Calculated properties

Crystal & Symmetry & Method & Result & experiment \\
\hline
tetragonal Mg4AgGa5 & P4/mmm & r²SCAN & ΔEf -0.09 eV atom⁻¹ & - \\
orthorhombic Cd5Se3Te2 & Imm2 & LMBJ & calculated Eg 1.49 eV & CdSe0.6Te0.4 (hexagonal, P63mc): band gap 1.55 eV (film, optical absorption) \\